DFT results

[vdW-DF2] wulfenite (PbMoO4) in I41/a: isotropic shear modulus = 24.2 GPa, isotropic Young's modulus = 64.5 GPa, isotropic Poisson's ratio = 0.334, elastic constant C11 = 97.6 GPa, elastic constant C12 = 57.7 GPa, elastic constant C13 = 47.7 GPa [lab value: shear modulus = 25 GPa (wulfenite, single crystal, 298 K, isotropic average), Young's modulus = 66 GPa, Poisson's ratio = 0.348 (298 K, Hill average from single-crystal elastic constants, ultrasonic pulse), C11 = 108 GPa (single crystal, 293 K), C12 = 68.3 GPa (single crystal), C13 = 53 GPa (ultrasound velocities)]
[MS2] Au2HfAl in Fm-3m: formation energy = -0.5 eV/atom
[r2SCAN0] D8₈ Mn5Si3 (remark: in its own antiferromagnetic order): magnetic moment = 0.0 μB/atom
[r2SCAN+D4] cubic CoSe2: spin moment of Co = 1.09 μB
[revPBE+D3] rock-salt CaO in Fm-3m: lattice constant a = 4.782 Å [lab value: a = 4.81 Å (powder, X-ray diffraction)]
[r2SCAN+D3] ferroelectric NaNO2: bulk modulus = 33 GPa [lab value: bulk modulus = 21.9 GPa (single crystal, diamond-anvil single-crystal XRD)]
[DFT-LDA] FeSb2O4 in P42/mbc: magnetic moment = 0.1 μB/atom
[HSE06+D3] SmBiW2O9 in Pnma: volume = 14 Å³/atom [lab value: volume = 14.09 Å³/atom (293 K, diffraction)]
[r2SCAN meta-GGA] monoclinic TlGaSe2 in C2/c: lattice constant a = 10.846 Å, lattice constant b = 10.849 Å, lattice constant c = 15.787 Å, cell angle β = 99.77 degrees [lab value: a = 10.772, b = 10.771, c = 15.636 Å (monoclinic layered, literature crystal structure, on the paper's own axes)]
[r2SCAN+U] HoMnO3 in P63cm: volume = 12 Å³/atom [lab value: volume = 12.43 Å³/atom (diffraction)]
[vdW-DF2] β-GaS: isotropic shear modulus = 14.3 GPa, isotropic Young's modulus = 36.6 GPa, isotropic Poisson's ratio = 0.281, elastic constant C11 = 88.4 GPa, elastic constant C12 = 21.4 GPa, elastic constant C13 = 8.1 GPa [lab value: C11 = 157 GPa (β, single crystal, Brillouin scattering), C12 = 33 GPa (295 K, ultrasound), C13 = 15 GPa (295 K, ultrasound)]
[r2SCAN with spin-orbit coupling] Zn2In2S5 in R3m, r2SCAN+rVV10 optimized structure: calculated band gap = 0.4 eV [lab value: band gap = 2.62 eV (IIIa, 300 K, direct, E perpendicular to c, reflection)]
[optB86b-vdW] rhombohedral TiF3 in R-3c: formation energy = -3.4 eV/atom [lab value: formation enthalpy = -1436.2 kJ/mol, or -3.7213 eV/atom (298 K)]
[optB86b-vdW] Na3Sn2ClF6 in R-3c: volume = 17 Å³/atom
[SCAN] Cr3Ir in Pm-3n (remark: in its own antiferromagnetic order): magnetic moment = 0.0 μB/atom
[OFR2] NaMnF3 in Pnma: formation energy = -2.5 eV/atom
[HLE17] RbSn2Br5 in I4/mcm, r2SCAN+rVV10 optimized structure: calculated band gap = 3.0 eV [lab value: band gap = 3.08 eV (powder, diffuse reflectance)]
[rVV10] La3Te4 in I-43d: volume = 34 Å³/atom [lab value: volume = 31.88 Å³/atom (diffraction)]
[BEEF-vdW] NaGe3P3 in Pmc21: formation energy = -0.2 eV/atom
[HSEsol] Nb2AlC MAX phase in P63/mmc: elastic constant C33 = 323 GPa, elastic constant C44 = 158 GPa, elastic constant C66 = 120 GPa
[MS2] ZnTe in F-43m: TO phonon at Γ = 177 cm⁻¹ [lab value: zone-centre TO phonon = 177 cm⁻¹ (300 K)]
[PBE+U] CeVO4 in I41/amd: formation energy = -3.1 eV/atom
[DFT (PBE)] C15 LuFe2 in Fd-3m: spin moment of Fe = 1.83 μB [lab value: ordered moment = 1.7 μB (for Fe, by neutron diffraction)]
[r2SCANh] KSb in P21/c: lattice constant a = 7.233 Å, lattice constant b = 6.964 Å, lattice constant c = 13.472 Å, cell angle β = 115.17 degrees [lab value: a = 7.156, b = 6.917, c = 13.355 Å (diffraction, on the paper's own axes)]
[HSE06 hybrid DFT] Ba3GeS5 in Pnma: lattice constant a = 12.098 Å, lattice constant b = 9.566 Å [lab value: a = 12.053, b = 9.55, c = 8.598 Å (296 K, diffraction, on the paper's own axes)]
[r2SCAN meta-GGA] CsCu2I3 in Cmcm: lattice constant a = 10.140 Å, lattice constant b = 13.411 Å, lattice constant c = 6.307 Å [lab value: a = 10.548, b = 13.172, c = 6.097 Å (diffraction, on the paper's own axes)]
[r2SCANh] trigonal Se in P3221: volume = 30 Å³/atom [lab value: volume = 27.10 Å³/atom (diffraction)]
[r2SCAN-L] chalcopyrite CuAlTe2: volume = 27 Å³/atom
[vdW-DF2] CsSmGeSe4 in P212121: lattice constant a = 7.023 Å, lattice constant b = 7.351 Å, lattice constant c = 18.863 Å [lab value: a = 6.707, b = 7.067, c = 18.334 Å (298 K, diffraction, on the paper's own axes)]
[HSE06 hybrid DFT] 1T-ZrS2 in P-3m1 (remark: the highest of several in any direction): LO phonon at Γ = 357 cm⁻¹
[r2SCAN+D4] ScRh3 in Pm-3m: volume = 15 Å³/atom [lab value: volume = 14.93 Å³/atom (diffraction)]
[vdW-DF-cx] Cs3Cu2I5 in Pnma: calculated least direct gap = 2.56 eV [lab value: band gap = 3.8 eV (single crystal)]